We ran PBEsol on trirutile Cr2TeO6 and found that its PBEsol orientation-averaged coefficient of linear thermal expansion α at room temperature in the full quasiharmonic approximation is 5.2 ppm/°C and its fraction of the positive contribution to thermal expansion canceled by modes with negative Grüneisen parameters at room temperature (PBEsol) is 0.00 %. Experiment gives it a linear thermal expansion coefficient of 4.79 10⁻⁶/K (powder, 295 to 973 K, high-temperature X-ray diffraction in vacuum).
We ran HSE06+D3 on Ag2ZnGeTe4 (I-4) and found that its calculated minimum direct energy gap is 1.05 eV, its density is 6.17 g/cm³ and its energy relative to the most stable decomposition products is 20 meV per atom.
We ran r2SCAN+rVV10 on ullmannite-type PdSbTe and found that its E_f is -0.38 eV per atom.
When Sn2WO5 (P2_1/c) is calculated with r2SCAN+rVV10, the r2SCAN BTE mean free path Λ50 at 50% thermal conductivity accumulation at room temperature is 15.5 nm and the four-phonon contribution to the total scattering rate of heat-carrying phonons at room temperature (BTE, r2SCAN) is 12.1 %.
We ran AMSET, without screening, in r2SCAN with spin-orbit coupling on Sr4BiNTe (I4mm) (temperature: 600, carriers: holes, doping: 19) and found that its μp at 600 K from AMSET is 11 cm² V⁻¹ s⁻¹, its Seebeck coefficient calculated with AMSET at 600 K and a hole concentration of 10¹⁹ cm⁻³ is 317 μV/K and its AMSET-calculated p-type power factor maximized over carrier concentration at 600 K is 3.2 μW/(cm K²).
When α-cristobalite GeO2 (P4_12_12) is calculated with r2SCAN with independent particles and HSE06's gap, at long wavelengths, the static birefringence Δn (IPA) is 0.031 and the n(0) (IPA) is 1.64. As measured, GeO2 (amorphous) has a refractive index of 1.6176 (at 486 nm). As measured, GeO2 (hexagonal, P3121) has a size of the birefringence of 0.04.
We ran Boltzmann equation in r2SCAN+U on ZnNi3B4O10 (P1) (remark: without scattering by spins) and found that its lattice thermal conductivity anisotropy κ_max/κ_min at room temperature (r2SCAN+U, BTE) is 1.98, its r2SCAN+U BTE phonon thermal conductivity κph in the direction of poorest heat conduction at room temperature is 3.56 W/(m·K) and its isotropically averaged lattice contribution to the thermal conductivity at room temperature (DFT+U, r2SCAN functional) is 5.10 W/(m·K).
We ran r2SCAN on Y2TeS2 (Pnma) (temperature: 300) and found that its lattice thermal conductivity along the c axis at room temperature (BTE, r2SCAN) is 2.76 W/(m·K).
We ran perturbation theory (r2SCAN) on Zn3Sn2O7 (Cmc2_1) and found that its ε_inf specified in the AMSET settings is 4.4.
We ran r2SCAN on monazite-type BiPO4 and found that its net magnetic moment μ is 0.00 μB/atom.
We ran HSE06 on Y2SiTe (R-3m) and found that its MFP below which phonons contribute 50% of κ_lat at room temperature (HSE06, BTE) is 38.5 nm and its fraction of the scattering of heat-carrying phonons arising from four-phonon (4ph) processes in an HSE06 Boltzmann transport calculation at room temperature is 13.5 %.
We ran r2SCAN+rVV10 on the (111) surface of Y3NbO (Pm-3m) and found that its workfunction is 3.81 eV.
We ran r2SCAN on GaGeO2 (R-3m) and found that its G is 76 GPa and its modulus of elasticity is 196 GPa.
When monoclinic N2O4 (P21/c) is calculated with the Bethe-Salpeter equation for an X-ray absorption spectrum (on r2SCAN's bands) (remark: at one of O's 2 sites), the BSE-calculated cross-section σ at the first peak of the oxygen K-edge NEXAFS spectrum is 3.42 Mb.
We ran r2SCAN+rVV10, from the optical spectrum on GaTa4Te4Se4 (F-43m) (wavelength: 633, thickness: 10) and found that its ħω_p (Drude) is 0.62 eV.
When orthorhombic perovskite SrHfO3 (Pnma) is calculated with r2SCAN, the interband spacing to the next-higher band at the electron band edge is 0.04 eV, the minimum VB1–VB2 splitting over states near the VBM is 0.00 eV, the lowest hole effective mass in any crystal direction is 3.18 m_0, the mh* along the heaviest direction is 4.07 m_0, the depth of the highest opposite-spin valence state below the valence band maximum is 0.00 eV and the splitting between the top two valence bands at the VBM is 0.04 eV.